DFT results

| Compound | Space group | Case | measured | Method | Remark | Result |
|---|---|---|---|---|---|---|
| AlGa3P2Bi2 | C2 | - | - | mBEEF | doubtful: it includes the strain energy of another functional's geometry | enthalpy of mixing ΔH_mix from the I-42d end members Al2PBi and Ga2PBi 3.424 meV atom⁻¹ |
| TaWAu8 | Cmmm | - | - | HISS | - | N(E) within ~0.2 eV of E_F 0.331 states/eV per atom |
| Zn5Cd2MgO8 | P3m1 | - | - | DFT (PBEsol) | doubtful: the gap is so narrow that the bands may be inverted | harmonic mean of the directional hole effective masses 0.449 m_0 |
| sulphur trioxide | P21/c | - | volume 13.78 Å³/atom (diffraction) | HSE06+D3(BJ) | - | V/N 13.3 Å3/atom |
| sodium cyanide | Pnma | - | - | HSE06 hybrid DFT | - | calculated E_g (direct) 7.612 eV |
| WCrV | I4mm | - | - | r2SCAN+rVV10 | - | N(E) within ~0.2 eV of E_F 0.454 states/eV per atom; average band velocity magnitude at E_F 6.135 10⁵ m/s |
| magnesium selenate | I-4 | -1.5% equibiaxial strain in (001) | - | MS0 | - | V/N 18.3 Å3/atom |
| RhCuZr4 | P4/mmm | - | - | PBEsol+DMFT | - | long-time d-shell moment in the paramagnet (maximum over sites) 0.083 Bohr magnetons; maximum instantaneous local moment of a d shell 1.225 Bohr magnetons; mass enhancement m*/m 1.030 |
| Zn3Pt2Sc | P6/mmm | - | - | HSE06 hybrid DFT | - | N(E) within ~0.2 eV of E_F 0.499 states/eV per atom; polycrystalline shear modulus in the Voigt-Reuss-Hill approximation 50.71 GPa; Hill Young's modulus E_H 135.5 GPa; elastic stiffness coefficient c11 193.1 GPa; elastic stiffness coefficient c12 108.9 GPa; elastic stiffness coefficient c13 90.89 GPa |
| Cu3Ti | P4/mmm | - | - | DFT (PBEsol) | doubtful | c-axis electron-phonon resistivity at 300 K 20.36 μΩ-cm |
| Al4TaTi | Amm2 | - | - | WC | - | N(E) within ~0.2 eV of E_F 0.427 states/eV per atom |
| SnHf2SSe5 | Cm | - | - | DFT-LDA | - | calculated E_g 0.00 eV |
| lithium hexafluorotitanate | Fm-3m | - | Li2TiF6 (P42/mnm): volume 10.64 Å³/atom (diffraction) | PET-MAD-S 1.6 (machine-learned potential) | - | V/N 12.1 Å3/atom |
| Sn2GaCuO6 | R3 | - | - | MACE-MPA-0 (machine-learned potential) | - | incompressibility 150 GPa |
| ZnHgMgTe3 | Cm | - | - | DFT (PBEsol) | - | transverse wave speed c_T in a polycrystalline solid 1.618 km s⁻¹; Debye temperature from elastic wave velocities 170.7 K |
| Au3RbS2 | P-3m1 | - | - | PBEsol+D3(BJ) | doubtful: it relaxed to a cell whose proportions differ from the given one's by over 8% | lowest optical-branch frequency at the BZ center (negative for an imaginary mode) 46.67 1/cm |
| Mg3P2 | P-3m1 | - | Mg3P2 (Ia-3): band gap 1.6 eV (approximate value) | HSE06 hybrid DFT | - | calculated E_g (direct) 2.644 eV |
| ZnMgLa2N | P4/mmm | P = 4.5 GPa | - | r2SCAN meta-GGA | - | lowest optical-branch frequency at the BZ center (negative for an imaginary mode) 20.34 1/cm |
| CuLa2Si3 | P-6m2 | - | - | HSE06 hybrid DFT | - | N(E) within ~0.2 eV of E_F 0.374 states/eV per atom |
| MgBe2ZnS4 | P-42m | +1% biaxial strain in the (001) plane | - | DFT (PBEsol) | - | lowest optical-branch frequency at the BZ center (negative for an imaginary mode) 111.1 1/cm |
| SnLa4Se3 | I4/mmm | - | - | rev-vdW-DF2 | - | heat of formation -1.72 eV atom⁻¹ |
| AlCuRu | P4/nmm | lattice parameters set to FeCuAl values | - | r2SCAN meta-GGA | - | lowest optical-branch frequency at the BZ center (negative for an imaginary mode) 137.3 1/cm |
| CrW5 | P4/mmm | lattice parameters set to V5Cr values | - | r2SCAN meta-GGA | - | ⟨d_NN⟩ 2.545 Å; mean first-shell distance at the W site 2.655 Å |
| Pb5SrTe6 | C2/m | - | - | HSE06 hybrid DFT | - | mean bond length between the Pb site and its 6 nearest neighbours 3.270 Å |